{"compound": "LaLuO3", "space_group": "P3m1", "system": "(11-20) surface, 3.7 Å film", "experiment": "bulk LaLuO3 (perovskite, Pnma): optical gap = 5.6 eV", "method": "HSE06@PBE", "theoretical lowest direct bandgap [eV]": 4.576}
{"compound": "tetragonal CuCoCaGe2", "space_group": "I-4m2, tetragonal", "system": "neutral germanium on the cobalt site, 25-atom cell, from the pure elements", "method": "HSE06 hybrid DFT", "remark": "doubtful: it includes the strain energy of another functional's geometry", "ΔEf [eV]": 0.37}
{"compound": "Al2S3", "space_group": "C2/m", "system": "neutral S vacancy (site 2 of 3), 60-atom cell, Al-rich", "method": "vdW-DF2", "remark": "doubtful: it includes the strain energy of another functional's geometry", "ΔEf [eV]": 1.21}
{"compound": "hexagonal La2O3", "space_group": "P-3m1, trigonal", "system": "lanthanum-site erbium, 1 in 18", "method": "DSH", "theoretical gap between the highest occupied and lowest unoccupied levels [eV]": 6.542, "total spin moment per cell [Bohr magnetons]": 3, "largest local magnetic moment (spin contribution) [Bohr magnetons]": 2.998}
{"compound": "orthorhombic AuURbTe3", "space_group": "Cmcm, orthorhombic", "method": "HISS", "net magnetic moment μ [μ_B/atom]": 0.33}
{"compound": "hexagonal Pt3Mn", "space_group": "P6_3/mmc, hexagonal", "experiment": "Pt3Mn (Pm-3m): volume = 14.80 Å³/atom (diffraction)", "method": "PET-OMat-S (machine-learned potential)", "volume per atom [Å3/atom]": 15.2}
{"compound": "hexagonal Zr2Hf(10-10) surface", "space_group": "P6/mmm, hexagonal", "system": "12.9 Å film", "method": "r2SCAN meta-GGA", "WF [eV]": 3.17}
{"compound": "trigonal CuNiBa6", "space_group": "P-31c, trigonal", "method": "SevenNet-l3i5 (machine-learned potential)", "remark": "without LO-TO splitting", "highest Γ-point phonon frequency [1/cm]": 126}
{"compound": "Cd4HgSe5", "space_group": "I-4m2", "method": "HSE06 hybrid DFT", "formation energy [eV/atom]": -0.67}
{"compound": "tetragonal Rh5Ir3(110) surface", "space_group": "P4/mmm, tetragonal", "system": "9.5 Å film", "method": "r2SCAN meta-GGA", "mean distance to the closest neighbouring atom [Å]": 2.624, "slab thickness between the outermost nuclei [Å]": 7.513, "minimum nearest-neighbour distance [Å]": 2.601}
{"compound": "Ti3NbRu4", "space_group": "P4/mmm", "system": "(110) surface, 6.5 Å film", "method": "HSE06 hybrid DFT", "electronic density of states near the Fermi level (within about 0.2 eV) [states/eV per atom]": 0.513}
{"compound": "monoclinic TiHf7C8", "space_group": "C2/m, monoclinic", "system": "neutral titanium on the hafnium site (site 1 of 4), 32-atom cell, from the pure elements", "method": "r2SCAN-L", "remark": "doubtful: it includes the strain energy of another functional's geometry", "ΔEf [eV]": 0.52}
{"compound": "monoclinic AlGaBAs3(010) surface", "space_group": "Cm, monoclinic", "system": "3.8 Å film", "method": "r2SCAN meta-GGA", "γ_surf [J/m2]": 0.60}
{"compound": "orthorhombic In4PAsSb2", "space_group": "Amm2, orthorhombic", "method": "r2SCAN meta-GGA", "elastic Debye temperature θD [K]": 229.0}
{"compound": "V4Fe5Al", "space_group": "P4/mmm", "system": "(110) surface, 4.0 Å film", "method": "PBEsol+DMFT", "theoretical bandgap energy [eV]": 0.00}
{"compound": "trigonal PbLaSbO6(11-20) surface", "space_group": "P312, trigonal", "system": "10.9 Å film", "method": "HISS", "ionization energy [eV]": 8.42}